cubic Ca₃MgN (Pm3̄m) by optB88-vdW => calculated energy band gap 0.0 eV
SnSSe (Cc) by PET-MAD-S 1.6 (machine-learned potential) => direction-averaged lattice contribution to the thermal conductivity at room temperature 2.487 W m⁻¹ K⁻¹, isotopically pure lattice thermal conductivity κ_pure at room temperature, averaged over x, y and z 2.537 W m⁻¹ K⁻¹
rhombohedral lead metastannate (R3̄), under 3 GPa pressure by r²SCAN => mean atomic volume 16 Å³/atom [experimental value: PbSnO3 (Fd-3m) at ambient pressure: volume = 15.39 Å³/atom (diffraction)]
tetragonal In₂SbTe (P4/mmm) by GGA-PBEsol => lowest ω_opt(Γ) (< 0 if imaginary) 21.22 cm^-1
tetragonal CrAl₃ (I4/mmm) by r²SCAN (remark: not the ground state; without LO-TO splitting) => highest optical phonon frequency at Γ 367 cm^-1
MgSbSe2I (C2/m), -1.6% uniaxial strain along [100] by HSE => calculated direct gap E_g,dir 1.885 eV
Pd2PtSn (P4/mmm) by GGA-PBEsol => mean atomic volume 16 Å³/atom
hexagonal titanium mononitride (P6₃/mmc) by HSE (remark: doubtful: it includes the strain energy of another functional's geometry) => relative energy (rocksalt phase = 0) 121.8 meV/atom
tetragonal HfRuCuSi₂ (I4̄m2), biaxial ε_∥ = +0.75%, (001) plane by optB86b-vdW => DOS within ~0.2 eV of E_F 0.644 states/eV per atom
orthorhombic K₂Li₄BiAs (Pmm2) by GGA-PBEsol => enthalpy of formation -0.5 eV atom⁻¹
tetragonal Sc₂CoPd (P4/mmm) by r²SCAN => lowest ω_opt(Γ) (< 0 if imaginary) 132.0 cm^-1
hexagonal Zr₂Zn₂GaAl (P6̄m2) by HSE => mean atomic volume 17 Å³/atom